Simulation summary

* trigonal Cu2Al3(11-20) slab (P-3m1, trigonal), 4.1 Å thin film: r2SCAN specific surface energy 1.13 J/m²
* GaAlN2 (Cm), (010) surface, 4.7 Å film: rev-vdW-DF2 ionization energy 5.58 eV
* hexagonal Co3Si (P6_3/mmc, hexagonal), Rh incorporated on the Co sublattice, 1-in-18 replacement: PET-OMat-S (machine-learned potential) substitution energy E_sub 0.01 eV
* monoclinic Pd4Au3In2 (C2/m, monoclinic): WC (remark: doubtful: it includes the strain energy of another functional's geometry) enthalpy of formation -0.36 eV atom⁻¹
* trigonal Hf2TaNb3N6 (P3m1, trigonal), Zr incorporated on the Hf sublattice (site 1 of 2), 1-in-8 replacement: r²SCAN+rVV10 substitution energy E_sub -0.02 eV
* Ni3Sn-type UPt3(0001) slab, 7.4 Å thin film: rVV10 density of states within about 0.2 eV of the Fermi energy 1.391 states/eV per atom, spin polarisation near the Fermi level 84.38 %, largest atomic spin magnetic moment 1.807 Bohr magnetons
* SnHgSe2 (R3m), sheet, 2 layers: HSE06 theoretical band-gap energy 0.27 eV
* cubic Co2FeAl (Fm-3m, cubic), Cd incorporated on the Al sublattice, 1-in-8 replacement: PBEsol density of states within about 0.4 eV of the Fermi energy 0.454 states/eV per atom, spin polarisation near the Fermi level -0.84 %, largest atomic spin magnetic moment 2.759 Bohr magnetons
* monoclinic Zr2NiCu (P2_1/m, monoclinic): PBEsol ΘD (elastic) 313.6 K
* CsPbBr3 (Cmcm): PET-OMAD-S (machine-learned potential) G_VRH 6.03 GPa, Hill Young's modulus EH 15.99 GPa, Hill-averaged Poisson ratio 0.326, longitudinal wave velocity of the polycrystalline aggregate 2.124 km/s, polycrystalline shear wave velocity 1.078 km/s, ΘD (elastic) 107.8 K; vs experiment: CsPbBr3 (Pnma): Young's modulus = 15.8 GPa
* AgCuAsO4 (I-4), Pt substituting for Ag, 1 in 4: r²SCAN+rVV10 substitution energy E_sub 1.44 eV
* orthorhombic Sr2Au3AgAl4 (C222, orthorhombic), Ga incorporated on the Al sublattice (site 3 of 3), 1-in-12 replacement: PET-OMAD-S (machine-learned potential) substitution energy E_sub -0.06 eV
* Au7Bi (Fm-3m), Sb substituting for Bi, 1 in 4: PET-OMAD-S (machine-learned potential) substitution energy E_sub -0.23 eV
* monoclinic ZnGePAs(010) slab (Cc, monoclinic), 7.8 Å thin film: r²SCAN+D3(BJ) specific surface energy 0.94 J/m²
* Ga3AlP3As (Pmm2), Pb substituting for Al, 1 in 4: revTPSS (remark: doubtful: it includes the strain energy of another functional's geometry) substitution energy E_sub 2.58 eV
* CaSnO3 (R-3), Pt substituting for Sn, 1 in 8: PBEsol theoretical widest band gap in the vicinity of the Fermi level 2.257 eV, theoretical E_gap (HOMO-LUMO) 2.257 eV; vs experiment: undoped CaSnO3 (R-3): band gap = 4.4 eV (powder, optical absorption)
* normal spinel MgAl2O4, Lu incorporated on the Mg sublattice, 1-in-8 replacement: PBEsol (remark: doubtful) net magnetic moment of the simulation cell (spin only) 0.296 Bohr magnetons, largest atomic spin magnetic moment 0.003 Bohr magnetons
* tetragonal ZrTi2Mn(110) slab (P4/mmm, tetragonal), 6.4 Å thin film: HSEsol density of states within about 0.2 eV of the Fermi energy 0.827 states/eV per atom
* BaLa2ZnO5 (I4/mcm): M06-HF theoretical widest band gap in the vicinity of the Fermi level 11.54 eV, theoretical E_gap (HOMO-LUMO) 11.54 eV; vs experiment: optical gap = 4.7 eV (roughly, from a Tauc plot for an indirect gap, at an unstated temperature, by diffuse reflectance, on a powder)
* stannite Cu2ZnGeSe4: LC-ωPBE (remark: doubtful) theoretical widest band gap in the vicinity of the Fermi level 5.713 eV; vs experiment: Cu2ZnGeSe4 (tetragonal): band gap = 1.63 eV
* triclinic Sr3Zn8Ga3 (P-1, triclinic), neutral Zn vacancy (6-fold site), 28-site supercell: r2SCAN mean outward relaxation of the nearest neighbours around the defect 0.106 Å, maximum change in position of a host atom 0.225 Å
* rhombohedral TlGaF6 (R-3, rhombohedral), Si incorporated on the Ga sublattice, 1-in-4 replacement: r2SCAN (remark: doubtful) net magnetic moment of the simulation cell (spin only) 0.407 Bohr magnetons, largest atomic spin magnetic moment 0.033 Bohr magnetons
* Sc2Si3 (Fdd2), (100) surface, 4.5 Å film: r2SCAN density of states within about 0.2 eV of the Fermi energy 0.658 states/eV per atom
* rhombohedral NdTlSe2(11-20) slab (R-3m, rhombohedral), 4.2 Å thin film: PBEsol+SOC (remark: not the ground state) work function Φ 4.43 eV